DFT (r2SCAN) predicts that tetragonal W2Si (No. 136) has a net spin moment of 0.0 μB per atom.

r2SCANh gives Mn11GaGe11O33(BO3) (P1) a cell volume per atom of 11 Å3/atom.

r2SCAN+U gives triclinic LaNiO2(O2) (No. 2) a shear modulus of elasticity of 45 GPa and a Young's modulus E of 119 GPa.

r2SCAN0 predicts that orthorhombic Ba7Ca8ZnO16 (No. 31) has a cell volume per atom of 17 Å3/atom.

r2SCAN+rVV10, against HSE06's band edges predicts that an interstitial H atom (H_{i}) in orthorhombic HgBe3Te4 (No. 31) has a donor energy level below the bottom of the conduction band of 1.12 eV, an energy of the defect's acceptor level (E_VBM = 0) of 0.74 eV, a depth of the defect's deepest level from the nearer band edge of 0.74 eV and a formation energy of H_i⁺ at the VBM of 1.41 eV.

DFT (r2SCAN) gives cubic Cs2KYH6 (No. 225) a shear modulus of elasticity of 12 GPa and a Young's modulus E of 29 GPa.

r2SCAN+rVV10 gives trigonal Ba2As (No. 164) an E_form of -1.1 eV/atom.

DFT (r2SCAN) gives rhombohedral InSn4Te2 (No. 160) an E_form of -0.2 eV/atom.

r2SCAN+rVV10 predicts that the (110) tetragonal CdBeTe2 surface (No. 122) has a surface energy σ of 0.5 J m-2.

DFT (r2SCAN) predicts that tetragonal Sr7PtSn8O24 (No. 99) has a shear modulus of elasticity of 81 GPa and a Young's modulus E of 206 GPa.

r2SCAN+D4 predicts that triclinic SbTeSe (No. 2) has a cell volume per atom of 31 Å3/atom.

Experiment gives ZnIn2S4 (Fd-3m) a volume of 21.21 Å³/atom (diffraction). r2SCAN+rVV10 predicts that spinel ZnIn2S4 has a cell volume per atom of 21 Å3/atom.

DFT (r2SCAN) predicts that Ca5Si4B30 (Pmma) has a density of 2.42 g/cm³, a decomposition energy (negative if stable) of 31 meV/atom, an E_coh of 5.90 eV/atom and a density of states at the Fermi energy of 0.02 per eV per atom.

DFT (r2SCAN) predicts that triclinic SrCu7Mn4Ge4PSe15 (No. 1) has a cell volume per atom of 23 Å3/atom.

DD-r2SCANH with spin-orbit coupling gives triclinic Cu2HfI6 (No. 1) a DD-r²SCANH direct–fundamental gap difference E_g,dir − E_g of 0.00 eV.

DFT (r2SCAN) predicts that orthorhombic Ca5Ag2Sn4 (No. 55) has a density of 4.97 g/cm³, a decomposition energy (negative if stable) of 56 meV/atom, an E_coh of 3.25 eV/atom and a density of states at the Fermi energy of 0.30 per eV per atom.

r2SCAN+U predicts that triclinic Ca6VMo5O24 (No. 2) (remark: the magnetic order is undecided) has a net spin moment of 0.0 μB per atom.

DFT (r2SCAN) predicts that the (111) cubic Ta3Al3C surface (No. 227) has a surface energy σ of 2.1 J m-2.

r2SCAN+rVV10 predicts that the (010) orthorhombic BaNbO3 surface (No. 63) has a surface energy σ of 0.6 J m-2.

DFT (r2SCAN) predicts that CsRbBa2Hf2Ta2O12 (Amm2) has a B_0 of 96 GPa.

r2SCAN+rVV10 gives orthorhombic Ta10B10Sb (No. 65) a density of 13.68 g/cm³, a decomposition energy (negative if stable) of 120 meV/atom, an E_coh of 7.84 eV/atom and a density of states at the Fermi energy of 0.28 per eV per atom.

r2SCAN+rVV10 gives triclinic GdSc30NbTe16S32 (No. 1) a B_0 of 56 GPa.

DFT (r2SCAN) gives hexagonal RbHf7N8 (No. 187) a calculated E_gap of 0.0 eV.

r2SCAN+rVV10 gives KZr16Ge16Sb8Te8 (Cmmm) (no spin) a density of 6.59 g/cm³, an E_coh of 4.97 eV/atom and a density of states at the Fermi energy of 0.229 per eV per atom.